PBEsol run on tetragonal MnAuZn2 (1 1 0) surface (space group #123), 3.9 Å thick film finished: surface energy = 1.35 J m⁻²
HSE06@PBE run on triclinic LaB2O4Cl (space group #2), F replacing O (site 3 of 4), site fraction 1/16 finished: theoretical largest Eg near the Fermi energy = 3.779 eV, theoretical energy of the lowest unoccupied state relative to the highest occupied state = 3.280 eV, net spin magnetic moment per cell = 1 μB, maximum local spin moment = 0.151 μB
revTPSS run on ZrNCl (zirconium chloronitride), neutral N vacancy in a sheet, 24-atom host supercell (remark: doubtful: the moment doesn't fit the electron count, so bands are partly filled on this k-mesh) finished: net spin magnetic moment per cell = 0.556 μB, maximum local spin moment = 0.061 μB
SCAN run on ordered Al0.5Ga0.5Te, ultrathin sheet finished: valence band maximum below the vacuum level = 5.14 eV
r2SCAN run on trigonal Li5Al4 (11-20) surface (space group #164), 4.5 Å thick film finished: WF = 2.96 eV
LDA run on 3R-MoS2 (space group R3m), sheet, 5 layers finished: electron effective mass = 0.72 m_e
PBEsol run on 4H-Ag (space group P63/mmc), (10-10) surface, 7.6 Å film finished: WF = 4.60 eV [lab value: Ag (Fm-3m): work function = 4.64 eV]
TPSS run on Au5Sn (space group R32), Cd substituting for Sn, 1 in 4 (remark: doubtful) finished: DOS near EF (about ±0.4 eV) = 0.316 states/eV per atom
PBEsol run on chalcopyrite zinc germanium diarsenide, neutral Zn vacancy, 32-atom supercell, referenced to the pure elements (remark: doubtful: it includes the strain energy of another functional's geometry) finished: ΔEf = 2.26 eV
CHGNet 0.3.0 (machine-learned potential) run on hcp yttrium (10-10) surface (space group #194), 12.5 Å thick film finished: surface energy = 0.65 J m⁻²
PBE run on ilmenite zinc tin trioxide (0001) surface, 4.8 Å thick film finished: theoretical energy band gap = 2.35 eV [lab value: bulk ZnSnO3 (R-3): optical gap = 3.7 eV (at an unstated temperature, by optical absorption)]
PBE run on orthorhombic ordered Hf0.5ZrTi0.5N (space group #38), neutral Hf vacancy, 24-atom host supercell finished: mean outward relaxation of the nearest neighbours around the defect = 0.084 Å, maximum host-atom displacement = 0.161 Å
CHGNet 0.3.0 (machine-learned potential) run on vacancy-ordered double perovskite cesium hexaiodoplatinate(IV), (1 1 1) surface, 19.5 Å thick film finished: surface energy = 0.02 J m⁻²
r2SCAN run on hexagonal Na2CO3 (disodium carbonate) (space group #194) finished: formation enthalpy = -1.88 eV per atom [lab value: Na2CO3 (C2/m): formation enthalpy = -269.46 kcal/mol (298 K)]
PBE+D3 run on orthorhombic dicadmium stannate (0 1 0) surface, 15.2 Å thick film (remark: doubtful: it includes the strain energy of another functional's geometry) finished: surface energy = 1.12 J m⁻²
LDA run on NiSb2 (space group Pnnm), (001) surface, 9.7 Å film finished: WF = 4.71 eV
r2SCAN run on orthorhombic ScIn2N3 (space group #36) finished: volume = 15.2 Å3/atom
PBEsol run on Sc3CdC (space group Pm-3m) finished: unit-cell parameter a = 4.516 Å, density ρ = 4.676 g/cm3, mean NN distance = 2.445 Å, mean Cd–neighbor distance (12 nearest neighbors) = 3.193 Å
PET-OMat-S (machine-learned potential) run on ringwoodite (dimagnesium silicate), neutral Mg vacancy, 56-atom supercell, referenced to the pure elements finished: ΔEf = 7.75 eV
MACE-MPA-0 (machine-learned potential) run on hexagonal NbC (columbium carbide) (space group #194), (10-10) surface, 8.1 Å thick film finished: surface energy = 2.32 J m⁻² [lab value: NbC (Fm-3m): mean surface energy = 2.35 J/m²]
r2SCAN run on C54 TiSi2 (space group Fddd), (001) surface, 10.6 Å film (remark: doubtful: it includes the strain energy of another functional's geometry) finished: surface energy = 2.00 J m⁻²
PBE0@PBE run on rhombohedral LiF2H (space group #166), (0001) biaxial strain ε∥ = -2%, ordered-cell indexing finished: theoretical largest Eg near the Fermi energy = 11.27 eV, theoretical energy of the lowest unoccupied state relative to the highest occupied state = 11.27 eV
r2SCAN run on delafossite PdCoO2 (10-10) surface, 6.6 Å thick film finished: WF = 5.01 eV [lab value: PdCoO2 (R-3m): work function = 7.8 eV (single crystal, (0001) face, scanning tunnelling microscopy)]
LDA run on chalcopyrite AgGaS2 (space group I-42d), (110) surface, 5.9 Å film finished: mean NN distance = 2.279 Å, slab thickness d between the centres of the outermost atoms = 4.724 Å, smallest interatomic separation = 2.184 Å